Simulation summary

| formula | symmetry | system | method | result | measured |
|---|---|---|---|---|---|
| Hf1 N4 V1 Zr2 | Pmm2, orthorhombic | uniaxially strained by -2.4% along [010] | PBE | density of states within about 0.2 eV of the Fermi level 0.470 states/eV per atom; spin polarisation near the Fermi level 25.86 %; largest spin moment on one atom 1.385 μB; energy relative to the unstrained cell 11.65 meV/atom; uniaxial stress, positive in tension -13.69 GPa | - |
| cubic rhenium trioxide | Pm-3m, cubic | +0.5% equibiaxial strain in (110) | TPSS | volume 13.7 Å³ per atom | unstrained ReO3 (Pm-3m): volume 13.02 Å³/atom (diffraction) |
| Al1 In3 N6 Sc2 | Fmmm, orthorhombic | - | r2SCAN | calculated smallest direct gap 1.716 eV | - |
| CoZnSiO4 | Imma | - | PET-OMat-S (machine-learned potential) | lowest optical phonon at the zone centre (negative if imaginary) 94.82 cm⁻¹ | - |
| In4 S1 Se3 | P3m1, trigonal | - | GW (G0W0 from PBE) | calculated band gap 1.07 eV | - |
| Ge1 Si3 | P-4m2, tetragonal | - | GFN1-xTB (tight binding) | elastic constant C44 51.82 GPa | - |
| C3 Fe7 Zn5 | Pmma, orthorhombic | - | PBE | volume 10.7 Å³ per atom | - |
| Co3 Fe2 Ni3 | P-4m2, tetragonal | ε_biax = -2.4% in the (001) plane, all other strains zero | MACE-MPA-0 (machine-learned potential) | energy relative to the unstrained cell 16.46 meV/atom; mean in-plane stress, positive in tension -10.69 GPa | - |